Calculated properties

Measurements on BAs (F-43m) find a refractive index of 3.29 (at 657 nm, Fabry-Perot interference). Calculations on wurtzite boron monoarsenide with GGA-PBEsol (remark: doubtful) yield an average high-frequency dielectric constant of 9.723 and an isotropically averaged refractive index n(λ → ∞) of 3.118.
Calculations on Sb₂STe₂ (C2/m, #12) with PBEsol+D3 (remark: doubtful: it includes the strain energy of another functional's geometry) yield a heat of formation of -0.15 eV/atom.
Experiment gives W0.5Mo0.5Se2 (monolayer, P63/mmc) an optical gap of 1.57 eV (monolayer, 300 K, photoluminescence). With r²SCANh, we obtain for the point defect Bi_Se (next to 2 Mo and 1 W) in ordered W₀.₅Mo₀.₅Se₂ (Pmmn, #59) (Bi doping level: 6.25%) (remark: doubtful: the k-mesh, or the interpolation on it, may be too coarse) a calculated maximum gap around the Fermi energy of 1.074 eV, a net μ_spin per cell of 0.004 Bohr magnetons and a max. atomic spin moment ms of 0.006 Bohr magnetons.
With GGA-PBEsol, we obtain for ordered CeP₀.₅As₀.₅ (R3̄m, #166) a lattice constant a of 4.092 Å, a unit cell dimension c of 20.10 Å, a crystal density of 6.600 g/cm3, a mean nearest-neighbour (NN) spacing of 2.880 Å and a separation of the closest pair of atoms of 2.864 Å.
With GGA-PBEsol, we obtain for the (110) surface plane of FeCoNi (I4mm, #107) (film thickness 8.7 Å) a work function Φ of 4.72 eV.
Calculations on Rh₂Bi (Fm3̄m, #225) with r²SCAN yield an electronic density of states near the Fermi level (within about 0.4 eV) of 0.469 states/eV per atom.
Measurements on undoped SiO2 (phase not stated) find a band gap of 9.0 eV (indirect). Calculations on the point defect B_Si in alpha-cristobalite silicon(IV) oxide (B doping level: 12.5%) with PBE+D3 yield a calculated maximum gap around the Fermi energy of 5.480 eV and a calculated energy separation between the highest filled and lowest empty states of 0.165 eV.
With GGA-PBE, we obtain for the (112̄0) surface plane of ordered Zr₀.₅Ti₀.₅N (R3̄m, #166) (film thickness 6.3 Å) a mean nearest-neighbour (NN) spacing of 2.062 Å, a slab thickness between the outermost nuclei of 4.768 Å and a separation of the closest pair of atoms of 1.959 Å.
With GGA-PBEsol, we obtain for the point defect C_P in Na₂CuP (Cmcm, #63) (site fraction 1/8) a substitution energy E_sub of 4.33 eV.
Calculations on the point defect Al_Ga in wurtzite gallium mononitride (site fraction 1/24) with GGA-PBEsol yield a substitution energy E_sub of -1.74 eV.
With PBE+D3, we obtain for ordered Al₀.₄In₀.₄Ga₀.₂P (Pm, #6) (remark: doubtful: it includes the strain energy of another functional's geometry) an energy relative to the composition-weighted average of In₄GaP₅ and Al₄GaP₅ in their R3m forms of 5.553 meV per atom.
Calculations on the (100) surface plane of ordered Ga₀.₂Al₀.₈P (I4̄, #82) (film thickness 4.4 Å) with HSE06@PBE yield an ionization potential (IP) of 6.18 eV.
With GGA-PBEsol, we obtain for Nb₃Co₈Al (C2/m, #12) a heat of formation of -0.26 eV/atom.
With SevenNet-l3i5+D3(BJ) (machine-learned potential), we obtain for ordered In₁.₅Ga₀.₅O₃ (R3, #146) an energy relative to the composition-weighted average of In₂O₃ and Ga₂O₃ in their R3̄c forms of 17.97 meV per atom.
Calculations on ordered In₀.₅Al₀.₅N (R3̄m, #166) with PET-OMat-S (machine-learned potential) yield a K0 of 189 GPa.
Calculations on the (11-20) surface of TiSi3C4 (P3m1) (4.7 Å film) with r²SCAN yield a mean nearest-neighbour (NN) spacing of 1.835 Å, a slab thickness between the outermost nuclei of 3.388 Å and a separation of the closest pair of atoms of 1.768 Å.
Calculations on a neutral C vacancy (next to 2 C) in GeC3 (P-4m2) (32-atom cell) with GGA-PBEsol yield a largest displacement of a host atom of 0.329 Å.
Calculations on ordered Hf₀.₅Zr₀.₅O₂ (Pmn2₁, #31) with GGA-PBE yield a calculated maximum gap around the Fermi energy of 3.783 eV and a calculated energy separation between the highest filled and lowest empty states of 3.783 eV.
With GGA-PBE, we obtain for L10 PdAu (P4/mmm) (remark: doubtful) an electronic density of states near the Fermi level (within about 0.4 eV) of 0.697 states/eV per atom.
Calculations on the (11-20) surface of YAlO3 (R-3c) (10.5 Å film) with GGA-PBEsol yield an ionization potential (IP) of 6.58 eV.
With r²SCAN, we obtain for an atomically thin sheet of boron nitride an ionization potential (IP) of 6.03 eV.
Calculations on Co2AgCu (Cm) with SevenNet-0 (machine-learned potential) (remark: doubtful: it relaxed to a cell whose proportions differ from the given one's by over 8%) yield a lowest zone-center optical phonon frequency (negative if imaginary) of 83.63 cm^-1.
With PET-OMAD-S (machine-learned potential), we obtain for the (112̄0) surface plane of ordered Hg₀.₄Zn₀.₆S₀.₈Se₀.₂ (R3m, #160) (film thickness 5.9 Å) a specific surface energy of 0.33 J/m^2.
As measured, Si0.5Ge0.5 (alloy, amorphous) has an optical gap of 1.45 eV (film, hydrogenated a-Si,Ge:H, about 50 at.% Ge, glow discharge, Tauc plot). Calculations on zinc-blende Si₀.₅Ge₀.₅ with B3LYP yield a calculated maximum gap around the Fermi energy of 1.849 eV and a calculated energy separation between the highest filled and lowest empty states of 1.849 eV.